Computed values

As measured, LiCrO2 (R-3m) has a volume of 8.76 Å³/atom (diffraction). r2SCAN gives LiCrO2 (lithium chromium oxide) (space group Cmc21, No. 36) a cell volume per atom of 8.8 Å^3/atom.

r2SCAN+U predicts that Co2O(PO4) (space group Pnma, No. 62) has a cell volume per atom of 10.8 Å^3/atom.